Calculated properties

GGA-PBEsol run on monoclinic ordered In₀.₅Ga₀.₅P (Cm, monoclinic) finished: electron effective mass m* = 0.08 m₀ [measured: In0.5Ga0.5P (alloy, F-43m): electron mass = 0.092 m_e (film, optically detected cyclotron resonance)]
MS2 run on cubic TlPbI₃ (Pm3̄m, cubic) finished: electron effective mass m* = 0.15 m₀
GFN1-xTB (tight binding) run on 4H-SiC (P6₃mc, hexagonal), -3.6% equibiaxial strain in (0001) finished: electron effective mass m* = 0.52 m₀ [measured: unstrained SiC (4H, P63mc): electron mass = 0.36 m_e (300 K)]
r²SCAN run on rhombohedral Cs₂SnBr₃I₃ (R3m, rhombohedral) finished: electron effective mass m* = 0.32 m₀
r²SCAN run on monoclinic Cd₃HgZn₂S₆ (Cm, monoclinic) finished: electron effective mass m* = 0.15 m₀
GGA-PBEsol run on orthorhombic Al₃P₂As (Imm2, orthorhombic) (remark: doubtful) finished: electron effective mass m* = 0.31 m₀
vdW-DF run on anatase HfO₂, +1% equibiaxial strain in (001) finished: electron effective mass m* = 0.63 m₀
GGA-PBE run on tetragonal MgGeP₂ (I4̄2d, tetragonal) (remark: doubtful) finished: electron effective mass m* = 0.43 m₀